First-principles data

| Compound | Symmetry | System | Method | Remark | Result | lab value |
|---|---|---|---|---|---|---|
| SrScZn2Ga2 | P-3m1 | - | DFT-PBEsol | without LO-TO splitting | highest Γ-point phonon frequency 226 cm-1 | - |
| GaSb3Se4Te2 | R3m | - | DFT (LDA) | doubtful: it includes the strain energy of another functional's geometry | ΔHf -0.19 eV atom⁻¹ | - |
| W2MoS5Se | Cm | - | HISS | - | calculated bandgap energy 1.57 eV | - |
| Al8NP7 | P-4m2 | - | DFT-PBEsol | - | hole eff. mass (directional harmonic avg.) 0.491 m₀; G_VRH 49.69 GPa; VRH-averaged elastic modulus E 126.8 GPa; C11 173.2 GPa; C12 38.83 GPa | - |
| orthorhombic Sb2Se3 | Pnma | +2% uniaxial strain along [001] | DFT (LDA) | without LO-TO splitting | highest Γ-point phonon frequency 217 cm-1 | Sb2Se3 (Pnma): highest zone-centre phonon 213 cm⁻¹ (at 300 K, by Raman spectroscopy, on a single crystal) |
| Zr2Ti2GeSi | P4mm | -1% biaxial strain in the (001) plane | PET-OMat-S (machine-learned potential) | without LO-TO splitting | highest Γ-point phonon frequency 327 cm-1 | - |
| AgCu2Al | P4/mmm | - | DFT-r2SCAN | - | lowest optical-branch frequency at the BZ center (negative for an imaginary mode) 93.32 cm-1 | - |
| Zn4SeS3Cl4 | P1 | - | DFT-HSE06 | - | calculated Eg (direct) 3.419 eV | - |
| CuAgGeS2Te | Cm | +3% biaxial strain parallel to (010) | DFT-r2SCAN | - | lowest optical-branch frequency at the BZ center (negative for an imaginary mode) 39.57 cm-1 | - |
| In2Al2N3P | Cm | +1.5% [001] uniaxial strain | HSE03 | - | mean atomic volume 15.1 Å^3/atom | - |
| tellurium dioxide | Aea2 | - | PBEsol+D3(BJ) | doubtful: it relaxed to a cell whose proportions differ from the given one's by over 8% | mean atomic volume 13.3 Å^3/atom | TeO2 (P41212): volume 14.66 Å³/atom (diffraction) |
| V2IrRh5 | I4/mmm | - | DFT-PBEsol | - | mean atomic volume 13.3 Å^3/atom | - |
| Sn3NbGa2N2 | P3m1 | - | DFT-r2SCAN | without LO-TO splitting | highest Γ-point phonon frequency 501 cm-1 | - |
| ordered CdSn0.5Si0.5P2 | I-42m | - | DFT-PBEsol | - | lowest optical-branch frequency at the BZ center (negative for an imaginary mode) 63.06 cm-1 | - |
| Ga3AsSb2 | P-3m1 | - | DFT-r2SCAN | - | mean atomic volume 22.1 Å^3/atom | - |
| ErHBr2 | P6_3/mmc | - | r2SCAN+D3(BJ) | - | ΔHf -1.70 eV atom⁻¹ | - |